Computed values

Task: estimate the PBEsol result for Ba4SrO5 in I4/m.
Answer: atomic volume 19.9 Å³ per atom

Task: estimate the PET-MAD-S 1.6 (machine-learned potential) result for Zr₆GeSb₂ in #189 (P-62m order with 42% unlike pairs).
Answer: single-crystal elastic constant C44 57.29 GPa, highest Gamma-point phonon wavenumber of the calculated cell 272.0 cm-1, Poisson's ratio (Voigt–Reuss–Hill average) 0.323, polycrystalline longitudinal sound velocity 4.950 km/s, vt (polycrystal) 2.533 km/s and elastic Debye temperature θD 301.1 K

Task: estimate the MVS result for POBr₃ in #31 (on the lattice of POCl3).
Answer: hole eff. mass (directional harmonic avg.) 1.546 m_e

Q: What does PBEsol give for NaAg₂AlF₆ in #225 (at 3 GPa)?
A: The atomic volume is 12.0 Å³ per atom.

Q: What does PBEsol give for AgBC₄N₄ in #215 (at 1.5 GPa)?
A: The CBM effective mass is 2.85 m_e.

Task: estimate the rVV10 result for C₆H₁₀N₂₂O₄ in #2.
Answer: atomic volume 10.0 Å³ per atom
In the lab, C6H10N22O4 (P-1) shows a volume of 10.11 Å³/atom (173 K, diffraction).

Q: What does MACE-MPA-0 (machine-learned potential) give for LaCuSbS in #166?
A: The atomic volume is 25.5 Å³ per atom.

Q: What does PBEsol give for Pd3Co2In2 in C2/m (+3% biaxial strain in the (100) plane)?
A: The electron spin polarization in an energy window around EF is -56.23 %, the highest spin moment of any atom is 1.632 μ_B, the strain energy per atom is 8.407 meV/atom and the mean biaxial stress (tension positive) is 2.781 GPa.